First-principles data

crystal  symmetry  case  measured  functional  calculated smallest direct gap [eV]
hexagonal zinc monosulfide  -  -  band gap = 3.91 eV (2H, 2 K, gap at Gamma)  DFT (LDA)  1.819
ordered AlP0.25As0.5Sb0.25  -  (11-20)-cut slab, roughly 8 angstroms thick, using the ordered phase's crystallographic axes  -  DFT-PBE  1.213
zinc-blende aluminium arsenide(110)  -  18.1 Å thick layer  bulk AlAs (zincblende, F-43m): smallest direct gap = 3.14 eV (300 K, transmission)  HSEsol  2.180
Hf3S5Se  No. 8  two-dimensional crystal, 1L  bulk Hf3S5Se (alloy, P-3m1): band gap = 1.73 eV (300 K, optical absorption edge)  HSE06@PBE  2.047
AlIn2As2Sb(11-20)  No. 156  4.3 Å thick layer  -  hybrid DFT (HSE06)  2.325
ordered WS1.5Se0.5  No. 31  two-dimensional crystal, 2-layer stack  -  hybrid DFT (HSE06)  1.952
rock-salt barium monotelluride(110)  -  19.7 Å thick layer  -  DFT (r2SCAN)  1.590
ordered Hf0.5Zr0.25Ti0.25S2  No. 10  two-dimensional crystal, 2-layer stack  -  PBE+D3(BJ)  0.583